Computed values

| compound | space group | system | functional | remark | result | measured |
|---|---|---|---|---|---|---|
| Sc6InN7 | R-3m | under an applied pressure of 4 GPa | optB88-vdW | - | V/N 11.5 Å³/atom | - |
| orthorhombic ZnGeN2 | - | - | PBE | doubtful: it includes the strain energy of another functional's geometry | formation energy from the elements -0.16 eV/atom | - |
| ZnO | F-43m | - | SevenNet-l3i5+D3(BJ) (machine-learned potential) | - | G_VRH 37.11 GPa; E_VRH 102.5 GPa; total energy with respect to the P42/mnm structure -30.82 meV/atom; Poisson's ratio (Voigt–Reuss–Hill average) 0.380; isotropic aggregate VP 5.870 km/s; transverse wave speed cT in a polycrystalline solid 2.581 km/s | ZnO (P63mc): shear modulus = 44.2 GPa, Young's modulus = 123 GPa; ZnO (hexagonal, point group 6mm, P63mc): longitudinal speed of sound = 6400 m/s (single crystal, extensional mode); ZnO (zincite, P63mc): Poisson's ratio = 0.357, transverse speed of sound = 2.95 km/s |
| KSnSb | P6_3mc | - | PET-OMAD-S (machine-learned potential) | - | lowest zone-center optical phonon frequency (negative if imaginary) 32.42 cm-1 | - |
| rock-salt HfN | Fm-3m | (001) in-plane biaxial strain of +3% | MACE-MPA-0 (machine-learned potential) | - | V/N 12.1 Å³/atom | unstrained HfN (Fm-3m): volume = 11.53 Å³/atom (diffraction) |
| TaSiC2 | P3m1 | ordered, space group P3m1, 12% unlike pairs | PBE | - | formation energy from the elements -0.06 eV/atom | - |
| HfTa2C3 | C2/m | - | r2SCAN | - | density 13.84 g/cm3; average distance from each atom to its closest neighbor 2.249 angstrom | - |
| β-Si3N4 | - | - | MACE-MPA-0 (machine-learned potential) | without LO-TO splitting | maximum zone-center phonon frequency (no LO-TO splitting) 976 cm-1 | highest zone-centre phonon = 1047 cm⁻¹ (Raman) |
| TaCo2As | I4_1/amd | - | PBE | - | magnetic moment 0.00 μB/atom | - |
| NbSe2 | - | nanosheet, ε_biax = -0.5% in plane | r2SCAN | - | average distance from each atom to its closest neighbor 2.602 angstrom; geometric thickness (center to center of the outermost atoms) 3.331 angstrom; minimum distance from Se to its nearest neighbors 2.602 angstrom; distance from Se to its farthest first-shell neighbor 2.602 angstrom | - |
| Ba2ZrRuO6 | Fm-3m | - | optB88-vdW | - | magnetic moment 0.20 μB/atom | - |
| Cr2SO6 | P4_2/mnm | - | PBE+U | - | magnetic moment 0.00 μB/atom | - |
| CaFe3Cr4O12 | Im-3 | - | PBE+U | - | formation energy from the elements -2.08 eV/atom | - |
| GeSb2SeTe3 | - | sheet, +1.2% biaxial strain in its plane | HSE06 | - | calculated smallest valence-to-conduction band gap at the same k-point 0.674 eV | - |
| Y2Re4SiGeC2 | Amm2 | - | CHGNet 0.3.0 (machine-learned potential) | - | V/N 16.0 Å³/atom | - |
| Hf5Ni9Si4P3 | P-6 | - | PBE | - | formation energy from the elements -0.84 eV/atom | - |